DFT results

Formula; Symmetry; Case; Functional; Remark; IP [eV]; expt.
rhombohedral Bi1 Si1 Te3; R-3; 2D slab, 3 ML; r2SCAN+D3(BJ); -; 5.16; -
Cu2AlBS4; I-4; (100) surface, 5.1 Å film; r2SCAN; doubtful: the cells may differ in a second way, such as a distortion that only some of them made, so their differences needn't come from the stated change; 5.43; -
monoclinic Ir1 La2 Mg1 O6; P21/c; (010) face, film thickness 5.6 Å; HISS; doubtful: this k-mesh is coarse for a metal; 5.86; -
hexagonal Ca3 In1 N3; P63/m; (0001) face, film thickness 10.0 Å; rMS-RPBEl; -; 3.80; -
rhombohedral In2 O5 Zn2; R3m; (11-20) face, film thickness 5.2 Å; PBEsol; -; 5.45; -
tetragonal cadmium selenide; P42/mnm; (001) face, film thickness 6.5 Å; r2SCAN; -; 5.77; CdSe (P63mc): ionisation energy 6.62 eV (photoemission)
Ga5NPAs3; Imm2; (100) surface, 7.6 Å film; HISS; -; 5.47; -
orthorhombic ordered Cd0.75Hg0.25Se; Pmc21; (110) face, film thickness 11.3 Å; HSE12s; -; 6.30; -
hexagonal H1 I1 O1 Sr1; P63mc; (11-20) face, film thickness 10.5 Å; r2SCAN; -; 5.96; -
orthorhombic S4 Sn1 Ti1; Imma; (110) face, film thickness 5.0 Å; revTPSS; -; 6.09; -
Rb2SiF6; Fm-3m; (110) surface, 11.9 Å film; PBEsol; -; 8.09; -
orthorhombic tin monotelluride; Pnma; 2D slab, 2 ML; vdW-DF2; -; 4.87; -
trigonal C2 Si1 Ti1; P3m1; (11-20) face, film thickness 8.1 Å; WC; -; 4.08; -
trigonal Cd1 Pb5 S6; P-3m1; (10-10) face, film thickness 7.1 Å; HISS+SOC; -; 5.72; -
Ca2SiO4; C2/c; (001) surface, 5.9 Å film; r2SCAN+rVV10; -; 6.67; -
tetragonal Cl6 K2 Li1 Sc1; I4/m; (100) face, film thickness 6.9 Å; HISS; -; 7.89; -
rhombohedral Al1 Ga3 P3 Sb1; R3m; (11-20) face, film thickness 6.0 Å; r2SCAN; -; 5.33; -
monoclinic K2 Sn3 Te5; C2/m; (100) face, film thickness 20.4 Å; r2SCAN; -; 3.93; -
cubic Al1 Mn1 Pt1 Ti1; F-43m; (110) face, film thickness 8.5 Å; HSE06; -; 4.96; -
orthorhombic ordered MoS1.5Se0.5; Pmc21; 2D slab, 1L; LDA; doubtful; 6.07; -
ordered PtS0.75Se1.25; -; 2D slab; PBEsol; doubtful; 5.62; -
Cs2MgBr4; I4/mmm; (100) surface, 5.4 Å film; LDA; -; 5.86; -
monoclinic Hf1 O4 V1; C2/m; (100) face, film thickness 12.1 Å; r2SCAN; -; 5.17; -
monoclinic Ba2 Mg1 O3; C2/c; (001) face, film thickness 6.2 Å; r2SCAN+D3(BJ); -; 4.25; -